Compound, Space group, System, Method, Result, experiment
Sr2NbO3N, Cc, -, r²SCAN+rVV10, cell volume per atom 15 Å^3/atom, -
Hg2WTe2O8, C2/c, -, "HSE06, of the electrons alone, at long wavelengths", double refraction 0.231; index of refraction (n) 1.733, -
AuPbBi, F-43m, -, r2SCAN, theoretical density 11.84 g/cm3; cohesion energy 2.88 eV/atom; total DOS at the Fermi energy 0.339 per eV per atom, -
sodalite-type tetracalcium trialuminate, -, gap: G0W0, "the Bethe-Salpeter equation (on r²SCAN's bands, from G0W0's gap)", "calculated E_opt (lowest bright exciton, QP gap from G0W0) 5.60 eV", -
TiFeSn, F-43m, -, r2SCAN, cell volume per atom 19 Å^3/atom, volume = 21.14 Å³/atom (diffraction)
CaGa2, P6_3/mmc, -, r2SCAN, minimum over directions of the r2SCAN phonon-limited resistivity ρ at room temperature 25.83 uOhm cm; r2SCAN electrical resistivity anisotropy ratio (max/min) 2.12; ρph(77 K) from Ziman's formula with r2SCAN 4.86 uOhm cm; temperature coefficient of the phonon-limited resistivity at room temperature in r2SCAN 0.36 % per K; r2SCAN Drude scattering time τ at room temperature 42.4 fs; plasma energy ħω_p (r2SCAN) 1.92 eV, -
TlCuThSe3, Cmcm, -, r²SCAN+rVV10, theoretical density 7.57 g/cm3; E_compound − E_competing phases -22 meV per atom; cohesion energy 4.71 eV/atom, -
RbNaSiO3, Aea2, -, r2SCAN, "highest piezoelectric coupling k² for thickness-longitudinal vibration 6.0 %; maximum longitudinal piezoelectric strain coefficient 10.3 pC/N; maximum longitudinal piezoelectric constant e33 0.55 C/m²; maximum effective transverse piezoelectric coefficient e31,f 0.20 C/m²; maximum longitudinal piezoelectric voltage coefficient 128.0 mV m/N; maximum energy harvesting figure of merit e31,f²/ε 0.7 GPa", -